Simulation summary

With PBEsol, we obtain for Au (Fm-3m) a cell length a of 4.083 Å, a density of 19.22 g cm⁻³, a mean nearest-neighbor separation of 2.887 Å and a mean separation ⟨d⟩ between gold and its 12 closest neighbors of 2.887 Å. As measured, it has a = 4.065 Å (fcc, not marked as room temperature, probably low temperature) and a density of 19.302 g/cm³ (calculated from unit cell, X-ray).
Calculations on B3 BeS (3 GPa) with PBEsol yield a cell length a of 4.804 Å, a density of 2.461 g cm⁻³, a mean nearest-neighbor separation of 2.080 Å, a shortest center-to-vertex distance in the Be coordination polyhedron of 2.080 Å, a first-shell Be bond distance (max.) of 2.080 Å and a volumetric change of -2.876 %. In the lab, BeS (cubic, F-43m) at ambient pressure shows a density of 2.36 g/cm³ (298 K). In the lab, BeS (sphalerite, F-43m) at ambient pressure shows a = 4.86 Å (powder).
Calculations on half-Heusler NbFeSb with PBEsol yield a cell length a of 5.889 Å, a density of 8.799 g cm⁻³ and a mean nearest-neighbor separation of 2.550 Å. In experiments on NbFeSb (F-43m), a = 5.953 Å (polycrystal, X-ray diffraction).
Calculations on Ca2ZnN2 (No. 139) (8 GPa) with PBEsol yield a cell length a of 3.439 Å, a c lattice constant of 12.21 Å, a density of 3.991 g cm⁻³, a mean nearest-neighbor separation of 2.011 Å, a shortest center-to-vertex distance in the Ca coordination polyhedron of 2.331 Å and a first-shell Ca bond distance (max.) of 2.438 Å. As measured, Ca2ZnN2 (I4/mmm) at ambient pressure has a = 3.583, c = 12.658 Å.
With PBEsol, we obtain for LiBaAs (No. 187) a cell length a of 4.481 Å, a c lattice constant of 4.516 Å, a density of 4.635 g cm⁻³ and a mean nearest-neighbor separation of 2.869 Å.
Calculations on BaHgO2 (No. 166) (-0.5% isotropic strain within the (0001) plane) with r2SCAN yield a cell length a of 4.102 Å, a c lattice constant of 19.57 Å, a density of 6.464 g cm⁻³, a mean nearest-neighbor separation of 2.160 Å, a shortest center-to-vertex distance in the O coordination polyhedron of 1.982 Å and a first-shell O bond distance (max.) of 1.982 Å. In the lab, unstrained BaHgO2 (R-3m) shows a = 4.099, c = 19.355 Å (powder, diffraction).
Calculations on Sc2GaN3 (No. 139) with r2SCAN yield a cell length a of 3.148 Å, a c lattice constant of 13.20 Å, a density of 5.121 g cm⁻³ and a mean nearest-neighbor separation of 2.149 Å.
With PBEsol, we obtain for wurtzite CdSe (P63mc) (at 1.5 GPa) a cell length a of 4.269 Å, a c lattice constant of 6.971 Å, a density of 5.778 g cm⁻³, a mean nearest-neighbor separation of 2.613 Å, a shortest center-to-vertex distance in the Cd coordination polyhedron of 2.613 Å and a first-shell Cd bond distance (max.) of 2.617 Å. Experiment gives CdSe (hexagonal, P63mc) at ambient pressure a density of 5.67 g/cm³. Experiment gives CdSe (wurtzite, P63mc) at ambient pressure a = 4.299, c = 7.01 Å (298 K).
With PBEsol, we obtain for CsCl-type RuSi a cell length a of 2.910 Å, a density of 8.701 g cm⁻³ and a mean nearest-neighbor separation of 2.520 Å. Experiment gives it a = 2.913 Å (powder) and a density of 8.5 g/cm³ (β, B2).
Calculations on CoAl3 (P4/mmm) with PBEsol yield a cell length a of 2.734 Å, a c lattice constant of 7.418 Å, a density of 4.189 g cm⁻³ and a mean nearest-neighbor separation of 2.522 Å.
Calculations on AlBP2 (No. 156) (+1% isotropic strain within the (11-20) plane) with PBEsol yield a cell length a of 3.508 Å, a c lattice constant of 6.049 Å, a density of 2.587 g cm⁻³, a mean nearest-neighbor separation of 2.088 Å, a shortest center-to-vertex distance in the P coordination polyhedron of 1.990 Å and a first-shell P bond distance (max.) of 2.399 Å.
Calculations on SiSn (P-6m2) (+1.5% biaxial strain in the (0001) plane) with r2SCAN yield a cell length a of 4.296 Å, a c lattice constant of 6.964 Å, a density of 4.381 g cm⁻³, a mean nearest-neighbor separation of 2.502 Å, a shortest center-to-vertex distance in the Sn coordination polyhedron of 2.629 Å and a first-shell Sn bond distance (max.) of 2.846 Å.
Calculations on fluorite-type NbH2 with PBEsol yield a cell length a of 4.515 Å, a density of 6.850 g cm⁻³, a mean nearest-neighbor separation of 1.955 Å and a mean separation ⟨d⟩ between niobium and its 8 closest neighbors of 1.955 Å. In experiments on it, a = 4.56 Å (fluorite).
With PBEsol, we obtain for BeTe (No. 216) (1.5 GPa) a cell length a of 5.568 Å, a density of 5.257 g cm⁻³, a mean nearest-neighbor separation of 2.411 Å, a shortest center-to-vertex distance in the Te coordination polyhedron of 2.411 Å, a first-shell Te bond distance (max.) of 2.411 Å and a volumetric change of -2.338 %. In the lab, BeTe (F-43m) at ambient pressure shows a density of 5.09 g/cm³. In the lab, BeTe (zincblende, F-43m) at ambient pressure shows a = 5.63 Å.
With PBEsol, we obtain for Al3AsSb2 (P3m1) (-3% uniaxial strain along [0001]) a cell length a of 4.279 Å, a c lattice constant of 10.10 Å, a density of 4.139 g cm⁻³, a mean nearest-neighbor separation of 2.550 Å, a shortest center-to-vertex distance in the Al coordination polyhedron of 2.439 Å and a first-shell Al bond distance (max.) of 2.629 Å.
With r2SCAN, we obtain for TlSe-type TlInSe2 a cell length a of 8.178 Å, a c lattice constant of 6.905 Å, a density of 6.863 g cm⁻³ and a mean nearest-neighbor separation of 2.831 Å. Experimentally, TlInSe2 (I4/mcm) has a = 8.084, c = 6.844 Å (TlSe type, 298 K, X-ray powder diffraction) and a density of 7.18 g/cm³ (tetragonal, single crystal, 293 K).